Computed values

Calculations on GaAlAs2 (C222) with DFT (LDA) yield a calculated minimum direct band gap of 0.747 eV. Calculations on ZrGeSiO6 (P2) with HSE06@PBE yield a calculated minimum direct band gap of 6.464 eV. Calculations on ScCu2AlO4 (P-3m1) with DFT-HSE06 yield a calculated minimum direct band gap of 3.653 eV. Calculations on Zn7HgS8 (P3m1) with PBEsol+D3 yield a calculated minimum direct band gap of 1.436 eV. With HSE06@PBE, we obtain for Pb2AsTaO6 (Amm2) (uniaxially strained by +2% along [001]) a calculated minimum direct band gap of 2.528 eV. With PBE+D3(BJ), we obtain for Li4AgCuP2 (R3m) a calculated minimum direct band gap of 0.546 eV. With HSE06@PBE, we obtain for rock-salt MgSe (Fm-3m) ([110] axis strained by +1.5%, remaining dimensions unchanged) a calculated minimum direct band gap of 3.179 eV. In the lab, unstrained MgSe (zincblende, F-43m) shows a band gap of 4.0 eV. With HSE06@PBE, we obtain for Tl2Ga2SSe3 (P3m1) (remark: doubtful: the step to a band edge, which was taken from another method's bands, may not hold here) a calculated minimum direct band gap of 0.333 eV. With AM05, we obtain for ZrS2 (I-42d) a calculated minimum direct band gap of 2.201 eV. Calculations on SnHf3O4H6 (Fm-3m) (at 12 GPa) with PBE0@PBE yield a calculated minimum direct band gap of 2.593 eV. Calculations on Ca3SiO (Imma) with DFT-HSE06 yield a calculated minimum direct band gap of 0.584 eV. As measured, it has a band gap of 0.87 eV (powder, diffuse reflectance). With optB88-vdW, we obtain for wurtzite MgTe (ε_biax = +1.5% in the (0001) plane) a calculated minimum direct band gap of 2.307 eV. Measurements on unstrained MgTe (β, wurtzite, P63mc) find a band gap of 3.49 eV (direct).